Simulation summary

With DD-r2SCANH, we obtain for MgGa2Se4 (space group P-42m) a computed band gap of 2.69 eV. In experiments on MgGa2Se4 (defect chalcopyrite-like, tetragonal, I-4), the band gap is 2.96 eV (powder, 300 K, UV-Vis-NIR diffuse reflectance).
With CAM-B3LYP, we obtain for Sr6ZrO8 (space group Fm-3m) (+3% uniaxial strain along [111]) a computed band gap of 8.21 eV.
Calculations on LaO6Sr2Ta (space group R-3) with r2SCAN-L yield a computed band gap of 3.87 eV.
With hybrid DFT (HSE06), we obtain for B6NbSc2 (space group P6/mmm) a computed band gap of 0.00 eV.
With revM06, we obtain for Al2InP3 (space group P3m1) a computed band gap of 3.27 eV.
Calculations on SrCaAuSb (space group F-43m) with evGW0@r2SCAN yield a computed band gap of 0.81 eV.
With vdW-DF-cx, we obtain for ordered Sn0.5Ge3.5C (space group I-4m2) (under biaxial strain of +2% in the (100) plane) a computed band gap of 0.00 eV.
Calculations on MgTe (space group P4_2/mnm) (at 1.5 GPa) with evGW@r2SCAN yield a computed band gap of 4.55 eV. As measured, MgTe (phase not stated) at ambient pressure has a band gap of 3.6 eV.
With MS2, we obtain for TaPd2 (space group Immm) a computed band gap of 0.00 eV.
With HISS+SOC, we obtain for AsBiLa4Sb2 (space group P2/m) a computed band gap of 0.00 eV.
Calculations on Ga2Al2PN3 (space group Pmm2) with DFT (PBEsol) yield a computed band gap of 0.00 eV.
With hybrid DFT (HSE06), we obtain for BaCuGaSi2 (space group I-4m2) a computed band gap of 0.00 eV.
Calculations on CsKTe (space group P4/nmm) with hybrid DFT (HSE06) yield a computed band gap of 2.73 eV.
With HLE17, we obtain for Mg4NiTl (space group I422) a computed band gap of 0.00 eV.
Calculations on Nb2CrMn (space group Fm-3m) (+2% uniaxial strain along [001], other dimensions held) with HISS yield a computed band gap of 0.00 eV.
Calculations on GeW (space group P4/nmm) with DFT-LDA yield a computed band gap of 0.00 eV.